[HSEsol] O4Sc2Zn spinel: E_f = -3.16 eV atom⁻¹
[DFT (r2SCAN)] InRh2Te in P2_1/c: density ρ = 9.85 g/cc, signed distance to the hull of all other phases (positive above) = 41 meV atom⁻¹, energy of cohesion = 4.29 eV atom⁻¹, N(EF) = 0.30 per eV per atom
[HSE06+D3] O2SeSm2 in P-3m1 (remark: 4f levels left out): computed Eg^dir = 3.60 eV
[Boltzmann equation in r2SCAN+rVV10] ZnAs in Pbca: relative coherence contribution to the lattice thermal conductivity at 300 K (BTE, r2SCAN) = 5.97 %, max/min LTC anisotropy at 300 K (DFT-r2SCAN + BTE) = 1.21, smallest eigenvalue of the κL tensor at 300 K (r2SCAN-BTE) = 3.12 W/m·K, average frequency-normalised phonon linewidth at 300 K (Boltzmann transport, r2SCAN) = 3.61 %, mean phonon thermal conductivity κph at 300 K calculated using r2SCAN with van der Waals corrections = 3.51 W/m·K; vs measured: thermal conductivity = 2 W/(m K) (295 K, total conductivity measured at 2-400 K)
[r2SCAN+rVV10] (11-20)-oriented AgAlS2 surface in P3m1: surface energy per unit area = 0.63 J/m^2
[HSE06+D3] BiSbTe3 in P2/m: E_f = -0.19 eV atom⁻¹
[HSE06+D3] P2Ru2Th in Pnma: E_f = -1.40 eV atom⁻¹
[DFT (PBEsol)] rhombohedral Al4C3, carriers: electrons, per-atom: 0.05: superconducting critical temperature Tc with 0.05 extra electrons per atom = 0.6 K, anisotropic Tc at a doping of 0.05 electrons per atom = 0.6 K, electron-phonon coupling constant λ at a doping of 0.05 electrons per atom = 0.35, logarithmically averaged phonon energy ħω_log with 0.05 added electrons per atom = 37.6 meV